compound & symmetry & system & functional & remark & result & observed \\
\hline
tetragonal SrZnBiF & P4/nmm & Se$_\text{Bi}$ center, on 1 of 8 sublattice sites & HSE06 & - & calculated largest energy gap near the Fermi level 0.285 eV; calculated energy gap between occupied and unoccupied states 0.000 eV & - \\
Cs2Te3 & Immm & - & HSE06 & - & calculated largest energy gap near the Fermi level 1.290 eV; calculated energy gap between occupied and unoccupied states 1.290 eV & - \\
CaMoO4 & C2/m & Na substituting for Ca (site 1 of 2), 1 in 4 & BLYP+U & - & calculated largest energy gap near the Fermi level 4.067 eV; calculated energy gap between occupied and unoccupied states 0.019 eV & undoped CaMoO4 (I41/a): band gap 3.87 eV (powder, optical band gap) \\
BiIn3Te6 & - & neutral Te vacancy (site 4 of 6) in a sheet, 40-atom cell & HISS & - & calculated largest energy gap near the Fermi level 0.377 eV; calculated energy gap between occupied and unoccupied states 0.377 eV & - \\
orthorhombic calcium orthostannate (Ca$_2$SnO$_4$) & Pbam & Ti$_\text{Sn}$ center, on 1 of 4 sublattice sites & r2SCAN & - & calculated largest energy gap near the Fermi level 3.189 eV; calculated energy gap between occupied and unoccupied states 3.189 eV & undoped Ca2SnO4 (Pbam): band gap 5.05 eV \\
MnPt$_2$Se$_6$ & - & neutral Vac$_\text{Se}$ center (next to 1 Mn and 2 Pt) in a sheet, 27-atom supercell & HSE06 & - & calculated largest energy gap near the Fermi level 0.411 eV; maximum spin magnetic moment on a single atom 4.049 μB & - \\
monoclinic SnGeSi$_4$N$_8$ & Pm & - & HSE06 & - & calculated largest energy gap near the Fermi level 4.283 eV; calculated energy gap between occupied and unoccupied states 4.283 eV & - \\
orthorhombic K$_2$NaI$_3$ & Immm & - & DD-r2SCANH & - & calculated largest energy gap near the Fermi level 6.205 eV; calculated energy gap between occupied and unoccupied states 6.205 eV & - \\
2H-silicon carbide & - & Ge$_\text{Si}$ center, on 1 of 24 sublattice sites & HSE06 & - & calculated largest energy gap near the Fermi level 3.189 eV; calculated energy gap between occupied and unoccupied states 3.189 eV & undoped SiC (2H, P63mc): band gap 3.2 eV \\
triclinic CsMnTe$_2$ & P$\bar{1}$ & Cd$_\text{Mn}$ center, on 1 of 8 sublattice sites & HSE06 & - & calculated largest energy gap near the Fermi level 0.591 eV; calculated energy gap between occupied and unoccupied states 0.000 eV; total spin moment m$_s$ of the cell 3 μB; maximum spin magnetic moment on a single atom 4.230 μB & - \\
tetragonal MgHgSi$_2$P$_4$ & I$\bar{4}$ & - & WC & - & calculated largest energy gap near the Fermi level 1.501 eV; calculated energy gap between occupied and unoccupied states 1.501 eV & - \\
tetragonal Pb$_2$SeTe & P4/mmm & Br$_\text{Se}$ center (site 1 of 2), on 1 of 6 sublattice sites & HSE06 & doubtful & calculated largest energy gap near the Fermi level 0.578 eV & undoped PbSe0.5Te0.5 (alloy, Fm-3m): band gap 0.3 eV (300 K, optical gap) \\
GaAl3B2P6 & C2 & - & optB86b-vdW & - & calculated largest energy gap near the Fermi level 0.893 eV; calculated energy gap between occupied and unoccupied states 0.893 eV & - \\
triclinic Cd$_3$ZnS$_3$Te & P1 & - & HISS & - & calculated largest energy gap near the Fermi level 1.803 eV; calculated energy gap between occupied and unoccupied states 1.803 eV & - \\
Cd6SeTe5 & P3m1 & neutral Cd vacancy (site 2 of 6), 36-atom cell & HSE06 & doubtful: the moment doesn't fit the electron count, so bands are partly filled on this k-mesh & calculated largest energy gap near the Fermi level 0.824 eV; calculated energy gap between occupied and unoccupied states 0.000 eV; total spin moment m$_s$ of the cell 0.502 μB; maximum spin magnetic moment on a single atom 0.103 μB & - \\
Hf$_3$Ti$_2$Se$_{10}$ & - & In$_\text{Hf}$ center (site 2 of 2) in a sheet, on 1 of 6 sublattice sites & r2SCAN & - & calculated largest energy gap near the Fermi level 0.273 eV; calculated energy gap between occupied and unoccupied states 0.000 eV & - \\
wurtzite magnesium selenide & P6$_3$mc & Bi$_\text{Se}$ center, on 1 of 36 sublattice sites & r2SCAN0 & doubtful & calculated largest energy gap near the Fermi level 1.660 eV; calculated energy gap between occupied and unoccupied states 1.660 eV & undoped MgSe (zinc blende, F-43m): band gap 4.05 eV (300 K) \\
trigonal Li$_2$BaSrSb$_2$ & P$\bar{3}$m1 & - & HISS+SOC & - & calculated largest energy gap near the Fermi level 1.195 eV; calculated energy gap between occupied and unoccupied states 1.195 eV & - \\
orthorhombic Na$_2$AuCoO$_4$ & Amm2 & F$_\text{O}$ center (5-fold site), on 1 of 16 sublattice sites & r2SCAN+rVV10 & not the ground state & calculated largest energy gap near the Fermi level 0.765 eV; calculated energy gap between occupied and unoccupied states 0.765 eV & - \\
monoclinic Pb$_5$SSe$_2$Te$_2$ & C2/m & neutral Vac$_\text{Te}$ center, 30-atom supercell & HSE06 & - & calculated largest energy gap near the Fermi level 0.489 eV; calculated energy gap between occupied and unoccupied states 0.375 eV & - \\
beta-indium monoselenide & - & Te$_\text{Se}$ center, on 1 of 16 sublattice sites & r2SCAN+rVV10 & - & calculated largest energy gap near the Fermi level 0.872 eV; calculated energy gap between occupied and unoccupied states 0.872 eV & undoped InSe (P63/mmc): band gap 1.34 eV (12 K, photoluminescence) \\
rhombohedral Ga$_4$AlP$_3$As$_2$ & R3m & - & HSE06 & - & calculated largest energy gap near the Fermi level 2.019 eV; calculated energy gap between occupied and unoccupied states 2.019 eV & - \\
triclinic W$_3$MoSe$_5$Te$_3$ & P1 & - & HSE06 & - & calculated largest energy gap near the Fermi level 1.378 eV; calculated energy gap between occupied and unoccupied states 1.378 eV & - \\
rhombohedral In$_2$Al$_5$P$_2$As$_5$ & R3m & S$_\text{As}$ center (site 1 of 5), on 1 of 20 sublattice sites & PBEsol & - & calculated largest energy gap near the Fermi level 0.428 eV; calculated energy gap between occupied and unoccupied states 0.000 eV & - \\
monoclinic Mg$_2$InAl$_3$O$_8$ & C2/m & - & B3PW91 & - & calculated largest energy gap near the Fermi level 5.659 eV; calculated energy gap between occupied and unoccupied states 5.659 eV & - \\
rhombohedral Mg$_2$ZrSnO$_6$ & R3 & - & DD-RSH-CAM & - & calculated largest energy gap near the Fermi level 7.116 eV; calculated energy gap between occupied and unoccupied states 7.116 eV & - \\
monoclinic Zn$_4$SSe$_3$ & Cm & neutral S$_\text{Se}$ center (site 2 of 3), 32-atom supercell & HSE12+SOC & - & calculated largest energy gap near the Fermi level 2.711 eV; calculated energy gap between occupied and unoccupied states 2.711 eV & - \\
orthorhombic K$_3$TaSe$_2$Po$_2$ & Fmm2 & Hf$_\text{Ta}$ center, on 1 of 4 sublattice sites & vdW-DF-cx & - & calculated largest energy gap near the Fermi level 1.425 eV; calculated energy gap between occupied and unoccupied states 0.000 eV & - \\
Ga3Al4N7 & R-3m & In substituting for Ga (site 1 of 2), 16.7% In & TASK & - & calculated largest energy gap near the Fermi level 4.066 eV; calculated energy gap between occupied and unoccupied states 4.066 eV & - \\
rhombohedral Ag$_3$SbSe$_3$ & R$\bar{3}$ & P$_\text{Sb}$ center, on 1 of 4 sublattice sites & HISS+SOC & - & calculated largest energy gap near the Fermi level 1.241 eV; calculated energy gap between occupied and unoccupied states 1.241 eV & - \\
triclinic GaPSSe$_3$ & P1 & neutral Vac$_\text{P}$ center, 36-atom supercell & PBEsol & - & calculated largest energy gap near the Fermi level 1.000 eV; calculated energy gap between occupied and unoccupied states 0.019 eV & - \\
antifluorite potassium polonide & - & - & MS0 & - & calculated largest energy gap near the Fermi level 2.066 eV; calculated energy gap between occupied and unoccupied states 2.066 eV & - \\